| crystal | symmetry | case | method | remark | result | expt. |
|---|---|---|---|---|---|---|
| NaLi3Be2TeS3 | #8 | - | optB88-vdW | doubtful: it includes the strain energy of another functional's geometry | energy of mixing ΔE_mix (reference states: NaLi3Be2S4 and NaLi3Be2Te4, both in space group Cm) 20.20 meV/atom | - |
| V2Ru2Pt3Au | #69 | - | PBEsol | - | magnetic moment 0.1 μB/atom | - |
| NbV2Pd3 | #123 | - | r2SCAN | - | calculated VBM–CBM gap 0.0 eV | - |
| YSc2AlN4 | #166 | at 9 GPa | HSE06 | without LO-TO splitting | ω_max(Γ) 733 1/cm | - |
| NaIrSSe | #160 | - | PBEsol | without LO-TO splitting | ω_max(Γ) 350 1/cm | - |
| Na2ScO6I | #148 | - | SOGGA | - | conduction-band effective mass 0.72 m_e | - |
| α-platinum(IV) oxide | #186 | +1% biaxial strain in the (0001) plane | LDA | - | calculated VBM–CBM gap 1.1 eV | PtO2 (P-3m1): band gap 1.3 eV (film, optical) |
| MgSnTe | #216 | - | LDA | - | V/N 30 Å^3/atom | - |
| CsLiHgF6 | #149 | - | HSE06 | - | DOS within ~0.2 eV of EF 0.909 states/eV per atom | - |
| ScZrGa4 | #216 | - | LDA | - | calculated VBM–CBM gap 0.0 eV | - |
| orthorhombic nickel monogermanide | #62 | - | r²SCAN+rVV10 | - | DOS within ~0.4 eV of EF 0.302 states/eV per atom | - |
| V6ZnAu | #200 | - | optB88-vdW | - | calculated VBM–CBM gap 0.0 eV | - |